- C10H7N3 in P-1, No. 2, (010) plane strained biaxially by -1.2%: PET-MAD-S 1.6+D3(BJ) (machine-learned potential) energy relative to the unstrained structure 0.218 meV/atom, average of the two in-plane principal stresses (tension taken as positive) -0.275 GPa
- Cu2Au3 in P-3m1, No. 164, under uniaxial strain of +1.2% in the [11-20] direction: r2SCAN near-Fermi-level density of states (DOS, window half-width ≈ 0.2 eV) 0.304 states/eV per atom, σ (uniaxial, tension positive) -0.414 GPa
- RhW2Ta in Fm-3m, No. 225: BEEF-vdW mean atomic volume 16.3 A^3/atom
- V2WTaS8 in Pmm2, No. 25, magnetic ordering: ferromagnetic: r2SCAN+D3(BJ) near-Fermi-level density of states (DOS, window half-width ≈ 0.4 eV) 0.274 states/eV per atom, spin polarization near EF -27.93 %, largest single-site spin moment (m_max) 1.307 μB
- Al7P6Sb in Cm: TASK calculated direct band gap 1.292 eV
- wolframite WNiO4, under uniaxial strain of +3% in the [010] direction: mBEEF largest single-site spin moment (m_max) 1.686 μB; vs measured: unstrained WNiO4 (P2/c): ordered moment 2.25 μB (single crystal, for Ni, single-crystal neutron diffraction)
- ZnZr6Sb2 in P-62m, No. 189, under 3 GPa: PBEsol mean atomic volume 20.8 A^3/atom
- AlInSi2O6 in P312: MACE-MPA-0+D3(BJ) (machine-learned potential) (remark: without LO-TO splitting) ω_max(Γ) 809 cm^-1
- 2H-CuYO2, (10-10) plane strained biaxially by +1.2%: PBEsol mean atomic volume 15.2 A^3/atom
- Ta3VC4 in Pm-3m, +1.6% uniaxial strain along [001]: AM05 near-Fermi-level density of states (DOS, window half-width ≈ 0.2 eV) 0.447 states/eV per atom
- Co4Ir3 in R3m, No. 160: LDA (remark: doubtful: it includes the strain energy of another functional's geometry) formation enthalpy 0.11 eV/atom
- SnPd2 in Cmc21, No. 36: HSEsol near-Fermi-level density of states (DOS, window half-width ≈ 0.4 eV) 0.317 states/eV per atom